First-principles data

wurtzite ZnTe (space group P63mc), -2.4% biaxial strain in the (0001) plane by PET-MAD-S 1.6 (machine-learned potential) -> average volume per atom 28 Å³/atom [expt.: unstrained ZnTe (P63mc): volume 27.59 Å³/atom (diffraction)]
CsCl-type RuSi by DFT-LDA -> average volume per atom 12 Å³/atom
AlB2-type YB2 (space group P6/mmm), -0.75% biaxial strain in the (10-10) plane by DFT (PBEsol) -> average volume per atom 12 Å³/atom [expt.: unstrained YB2 (P6/mmm): volume 12.12 Å³/atom (diffraction)]
ordered In0.25Al0.75P (space group No. 160) by PET-OMAD-S (machine-learned potential) -> average volume per atom 22 Å³/atom
ordered Hg0.5Zn0.5Te (space group No. 160) by DFT (PBE) -> average volume per atom 33 Å³/atom
NaPZn (space group No. 129) by DFT-LDA -> average volume per atom 18 Å³/atom
zinc-blende AlP, (001) plane strained biaxially by -1% by r2SCAN meta-GGA -> average volume per atom 20 Å³/atom
LiMg2Ag3 (space group P-3m1) by PET-OMAD-S (machine-learned potential) -> average volume per atom 17 Å³/atom
CuRu (space group No. 187) by r2SCAN meta-GGA -> average volume per atom 13 Å³/atom
Mo3N4Nb (space group No. 187) by r²SCAN+SOC -> average volume per atom 10 Å³/atom
antifluorite Na2Se (space group No. 225) by DFT (PBEsol) -> average volume per atom 26 Å³/atom [expt.: volume 26.31 Å³/atom (diffraction)]
Mo2N (space group P42/mnm) by r²SCAN+SOC -> average volume per atom 12 Å³/atom [expt.: Mo2N (I41/amd): volume 11.76 Å³/atom (diffraction)]
gamma AlTi by vdW-DF-cx -> average volume per atom 16 Å³/atom
NiRu (space group No. 164) by DFT (PBEsol) -> average volume per atom 12 Å³/atom
zinc-blende ZnS (space group F-43m) by DFT-LDA -> average volume per atom 19 Å³/atom [expt.: volume 19.09 Å³/atom (diffraction)]
zinc-blende AsGa (space group No. 216), at 2 GPa by PET-OMAD-S (machine-learned potential) -> average volume per atom 22 Å³/atom [expt.: AsGa (F-43m) at ambient pressure: volume 22.59 Å³/atom (diffraction)]
ordered Si0.5Ge0.5 (space group No. 187), (10-10) plane strained biaxially by -2.4% by WC -> average volume per atom 21 Å³/atom
alpha-AlF3 (space group R-3c), at 2.5 GPa by DFT-LDA -> average volume per atom 10 Å³/atom [expt.: AlF3 (R-3c) at ambient pressure: volume 10.90 Å³/atom (diffraction)]
CdGeY (space group No. 194) by r2SCAN meta-GGA -> average volume per atom 22 Å³/atom
gamma-TiCu (space group P4/nmm), at 4.5 GPa by DFT (PBE) -> average volume per atom 14 Å³/atom [expt.: TiCu (P4/nmm) at ambient pressure: volume 14.22 Å³/atom (diffraction)]
tetragonal rutile O2Sn, (001) plane strained biaxially by +2.25% by DFT (PBEsol) -> average volume per atom 13 Å³/atom [expt.: unstrained O2Sn (P42/mnm): volume 11.97 Å³/atom (diffraction)]
Cu3Pt (space group No. 47) by r2SCAN meta-GGA -> average volume per atom 13 Å³/atom
BeSeTeZn (space group No. 156), (0001) plane strained biaxially by -1.5% by DFT (PBEsol) -> average volume per atom 22 Å³/atom
ordered Ge0.5Si0.5C (space group No. 187) by PBE+D3 -> average volume per atom 16 Å³/atom
NiSbY (space group No. 216) by DFT (PBEsol) -> average volume per atom 21 Å³/atom [expt.: volume 20.96 Å³/atom (diffraction)]
ordered In0.75Ga0.25N (space group No. 166) by LAK -> average volume per atom 12 Å³/atom
half-Heusler AlLiSi by MACE-MPA-0+D3(BJ) (machine-learned potential) -> average volume per atom 17 Å³/atom [expt.: volume 17.38 Å³/atom (diffraction)]
Cd2ZnSe3 (space group I-4m2) by DFT (PBEsol) -> average volume per atom 26 Å³/atom
rock-salt CHf, [001] axis strained uniaxially by +3% by r2SCAN meta-GGA -> average volume per atom 13 Å³/atom
fluorite-type PtAl2 (space group Fm-3m), +4.5% biaxial strain in the (110) plane by DFT (PBEsol) -> average volume per atom 17 Å³/atom [expt.: unstrained PtAl2 (Fm-3m): volume 17.20 Å³/atom (diffraction)]
Cu3Au-type Pt3Sn by DFT (PBEsol) -> average volume per atom 16 Å³/atom [expt.: volume 16.00 Å³/atom (diffraction)]
6H-CSi (space group No. 186), [0001] axis strained uniaxially by +3% by PET-OMat-S (machine-learned potential) -> average volume per atom 11 Å³/atom [expt.: unstrained CSi (6-layer polytype, P63mc): volume 10.36 Å³/atom (diffraction)]